Q: What does LDA give for Cs2 F6 Pt1 in #225?
A: The electron effective mass m* is 2.00 m0.

Task: estimate the PBEsol result for Nb2MnAu9 in P4/mmm.
Answer: degree of spin polarisation around EF -13.46 % and largest single-site spin moment (m_max) 4.264 Bohr magnetons

Task: estimate the HSE12s result for Ge1 Mn1 in #191 (FM spin arrangement).
Answer: net magnetization 2.0 μB per atom
In the lab, Ge1 Mn1 (B20, P213) shows a saturation moment per atom of 0.95 μB (in a saturating field, 5 K, approximate; field-induced technical saturation above about 13 T, helimagnet, magnetization curves).

Q: What does vdW-DF3-opt1 give for Bi2Y2Te3S3 in Pm?
A: The calculated energy gap is 0.6 eV.

Q: What does AK13 give for C18H14O2Se2 in #2 ((001)-plane biaxial strain: -1.5%)?
A: The calculated energy gap is 1.1 eV.

Task: estimate the MACE-MPA-0 (machine-learned potential) result for Cs2 I6 Li1 Y1 in #225 (+2% [110] uniaxial strain).
Answer: mean atomic volume 45 Å³ per atom

Q: What does LDA give for L21 TiCo2Al (remark: doubtful: it includes the strain energy of another functional's geometry)?
A: The ΔEf is -0.7 eV per atom.
As measured, TiCo2Al (Fm-3m) has a formation enthalpy of -220 kJ/mol (powder, 298 K, high-temperature direct synthesis calorimetry).

Q: What does r2SCAN give for MnPd4Pt in C2/m (+3% biaxial strain in the (001) plane)?
A: The density of states N(E) averaged over approximately EF ± 0.4 eV is 0.986 states/eV per atom and the largest single-site spin moment (m_max) is 4.172 Bohr magnetons.